The point defect Ag_{Cu} (site 1 of 2) in SrCu₃ (space group R-3m, #166) (Ag doping level: 4.17%) was studied in DFT (r2SCAN), where its lattice parameter a equals 4.207 Å, its c-axis lattice parameter equals 15.71 Å, its mean dopant-site bond length (CN = 6) equals 2.539 Å and its relative change in mean atomic volume equals 1.226 %.
A vanadium-for-Pt substitution (site 2 of 2) in FePt₃ (space group P4/mmm, #123) (1 in every 24 substituted) was studied in DFT (PBEsol) (remark: doubtful), where its lattice parameter a equals 3.856 Å, its c-axis lattice parameter equals 3.827 Å, its mean dopant-site bond length (CN = 12) equals 2.679 Å and its relative change in mean atomic volume equals -0.641 %.
Zn₃Ga₂Ge₃N₈ (space group Cmm2, #35) was studied in DFT (r2SCAN), where its lattice parameter a equals 6.379 Å, its b equals 6.383 Å and its c-axis lattice parameter equals 9.085 Å.
Within DFT (r2SCAN), the point defect Nb_{W} in double perovskite Ca₂MnWO₆ (1 in every 4 substituted) (remark: not the ground state) is found to have a lattice parameter a of 5.438 Å, a b of 5.647 Å, a c-axis lattice parameter of 9.425 Å, a mean dopant-site bond length (CN = 6) of 1.995 Å and a relative change in mean atomic volume of -0.787 %.
Within hybrid DFT (HSE06), the point defect P_{O} (6-fold site) in A-type yttrium oxide (1 in every 27 substituted) is found to have a lattice parameter a of 3.670 Å, a c-axis lattice parameter of 5.945 Å, a mean dopant-site bond length (CN = 6) of 2.724 Å and a relative change in mean atomic volume of 3.083 %.
Within DFT (r2SCAN), Ba2MgB2O6 (space group R-3m) is found to have a lattice parameter a of 5.352 Å and a c-axis lattice parameter of 16.57 Å. When it is measured, a = 5.343, c = 16.52 Å (diffraction).
Within DFT (r2SCAN), Rb₂LiInF₆ (space group Fm-3m, #225) is found to have a lattice parameter a of 8.381 Å.
Within DFT (PBEsol), Ge substituting for Al (4-fold site) in La2ScPt4Al3 (space group C222) (1 in 9) is found to have a lattice parameter a of 6.069 Å, a b of 6.079 Å, a c-axis lattice parameter of 10.69 Å, a mean dopant-site bond length (CN = 4) of 2.679 Å and a relative change in mean atomic volume of -0.299 %.
Within DFT (r2SCAN), the point defect Sc_{Ti} (next to 4 Co, 4 Mo and 6 Ti) in Ti₄MoCo₃ (space group P4/mmm, #123) (1 in every 16 substituted) is found to have a lattice parameter a of 3.039 Å, a c-axis lattice parameter of 11.89 Å, a mean dopant-site bond length (CN = 14) of 2.858 Å and a relative change in mean atomic volume of 0.915 %.
Within r2SCAN+D3(BJ), the point defect Ga_{Sn} (site 2 of 2) in ZrNbSn₂S₈ (space group Pm, #6) (1 in every 8 substituted) is found to have a lattice parameter a of 6.422 Å, a b of 3.603 Å, a c-axis lattice parameter of 11.66 Å and a relative change in mean atomic volume of -0.771 %.
iron monoboride (space group Cmcm, #63) was studied in DFT (r2SCAN), where its lattice parameter a equals 2.906 Å, its b equals 7.596 Å and its c-axis lattice parameter equals 2.925 Å. Experimentally, FeB (Cmcm) has a = 2.951, b = 7.564, c = 2.953 Å (powder, X-ray diffraction, on the paper's own axes).
Within hybrid DFT (HSE06), MgHgSe2 (space group Pna21) is found to have a lattice parameter a of 7.442 Å, a b of 8.555 Å, a c-axis lattice parameter of 7.003 Å, a crystallographic density D_x of 5.703 g/cm^3, an average nearest-neighbor distance of 2.601 Å and a closest atom–atom distance of 2.576 Å.
Ca substituting for Sr (8-fold site) in Sr3PdP4 (space group Immm) (1 in 12) was studied in DFT (r2SCAN), where its lattice parameter a equals 4.639 Å, its b equals 5.527 Å, its c-axis lattice parameter equals 15.21 Å, its mean dopant-site bond length (CN = 8) equals 3.091 Å and its relative change in mean atomic volume equals -0.847 %.
Within hybrid DFT (HSE06), the point defect Hf_{Cu} in delafossite YCuO₂ (space group R-3m, #166) (1 in every 7 substituted) is found to have a lattice parameter a of 3.522 Å, a c-axis lattice parameter of 17.22 Å, a mean dopant-site bond length (CN = 2) of 1.974 Å and a relative change in mean atomic volume of 0.716 %.
La₂RhPdGe₄ (space group Pm, #6) was studied in DFT (r2SCAN), where its lattice parameter a equals 4.395 Å, its b equals 4.395 Å and its c-axis lattice parameter equals 8.927 Å.
AgAl7 (space group P4/mmm) was studied in DFT (r2SCAN), where its lattice parameter a equals 4.010 Å and its c-axis lattice parameter equals 8.041 Å.
MgPd₂Ag (space group P4/mmm, #123) was studied in DFT (r2SCAN), where its lattice parameter a equals 4.160 Å and its c-axis lattice parameter equals 3.655 Å.
Sr₂La₂O₅ (space group Cmce, #64) was studied in DFT (r2SCAN), where its lattice parameter a equals 12.28 Å, its b equals 6.821 Å and its c-axis lattice parameter equals 6.857 Å.
The point defect Al_{Mg} (next to 4 Ag and 2 Mg) in Sr₂Mg₃Ag₂ (space group C2/m, #12) (1 in every 12 substituted) was studied in DFT (r2SCAN), where its lattice parameter a equals 11.53 Å, its b equals 4.568 Å, its c-axis lattice parameter equals 8.084 Å, its mean dopant-site bond length (CN = 6) equals 2.847 Å and its relative change in mean atomic volume equals -1.171 %.
Within DFT (PBEsol), La₃Co₇Ga₂ (space group C2/m, #12) is found to have a lattice parameter a of 8.999 Å, a b of 5.196 Å and a c-axis lattice parameter of 8.282 Å.
The point defect Ni_{Co} in Heusler NbCo₂Al (1 in every 16 substituted) was studied in DFT (PBEsol), where its lattice parameter a equals 5.896 Å, its mean dopant-site bond length (CN = 8) equals 2.554 Å and its relative change in mean atomic volume equals 0.059 %.
Within DFT (r2SCAN), Nb substituting for Sc in NiAs-type ScTe (space group P63/mmc) (1 in 24) is found to have a lattice parameter a of 4.118 Å, a c-axis lattice parameter of 6.936 Å, a mean dopant-site bond length (CN = 6) of 2.910 Å and a relative change in mean atomic volume of -0.919 %.
Within HSE06+D3, CBiO₃ (space group R-3m, #166) is found to have a lattice parameter a of 5.049 Å, a c-axis lattice parameter of 18.82 Å, a crystallographic density D_x of 6.451 g/cm^3, an average nearest-neighbor distance of 1.530 Å and an average interlayer spacing of 6.273 Å.
Within DFT (r2SCAN), the point defect Ga_{Si} (3-fold site) in Ca₂RuSi₂ (space group C2/m, #12) (1 in every 12 substituted) is found to have a lattice parameter a of 10.86 Å, a b of 4.321 Å, a c-axis lattice parameter of 10.34 Å, a mean dopant-site bond length (CN = 3) of 2.506 Å and a relative change in mean atomic volume of 0.804 %.